DFT results

Compound & Space group & Case & Method & Remark & Result & experiment \\
\hline
(110) CuBO$_2$ surface & I$\bar{4}$2d & 12.2 Å film & LDA & - & ionization potential (IP) 5.01 eV & - \\
V9Mo & C2/m & - & vdW-DF-cx & - & electronic density of states near the Fermi level (within about 0.4 eV) 1.480 states/eV per atom & - \\
Mg$_3$IrZn$_8$ & Cm & neutral interstitial carbon, 36-atom cell & r2SCAN+SOC & - & electronic density of states near the Fermi level (within about 0.4 eV) 0.234 states/eV per atom & - \\
VPd$_5$ & Cmmm & - & MS-PBEl & doubtful: it includes the strain energy of another functional's geometry & formation energy -0.26 eV per atom & - \\
NaAuI3 & C2/m & (010) surface, 8.1 Å film & rVV10 & - & electron affinity 5.30 eV & - \\
(10$\bar{1}$0) Mg$_2$RhSi surface & P6$_3$/mmc & 10.8 Å film & SCAN+rVV10 & - & calculated energy band gap 0.00 eV & - \\
TaCu$_5$ & P4/mmm & - & OFR2 & doubtful: it includes the strain energy of another functional's geometry & formation energy 0.07 eV per atom & - \\
AgNCO & Cmcm & sodium substituting for silver, 25% Na & DD-r2SCANH & - & calculated max. energy gap near E$_F$ 5.274 eV; calculated HOMO-LUMO gap 5.274 eV & undoped AgNCO (Cmcm): optical gap 4.0 eV (optical) \\
LaIrAl$_6$ & P4/mmm & yttrium substituting for lanthanum, 1 in 4 & PBEsol+SOC & - & substitution energy E$_{sub}$ 0.46 eV & - \\
Pu2TaRh9 & P-3m1 & (0001) surface, 20.4 Å film & HSE & doubtful: it includes the strain energy of another functional's geometry & surface energy σ 1.36 J m-2 & - \\
TaAs & P6$_3$/mmc & - & HLE17 & - & calculated energy band gap 0.00 eV & - \\
Hf$_4$SbAs$_2$P & P$\bar{6}$m2 & bismuth substituting for antimony, 1 in 4 & GGA-PBEsol & - & electronic density of states near the Fermi level (within about 0.4 eV) 0.282 states/eV per atom & - \\
LaAu$_2$Ge$_2$ & P4/nmm & neutral lanthanum on the gold site (5-fold site), 30-atom cell & SG4 & - & electronic density of states near the Fermi level (within about 0.4 eV) 0.388 states/eV per atom & - \\
(100) SnSe$_3$ surface & P2$_1$/m & 5.6 Å film & rev-vdW-DF2 & doubtful: it includes the strain energy of another functional's geometry & surface energy σ 0.24 J m-2 & - \\
(101) Ti$_4$NiZn surface & P4/mmm & 11.4 Å film & HISS & - & work function Φ 3.12 eV & - \\
hexagonal RbK5AsBi & P-6m2 & - & HSE & - & calculated energy band gap 0.32 eV & - \\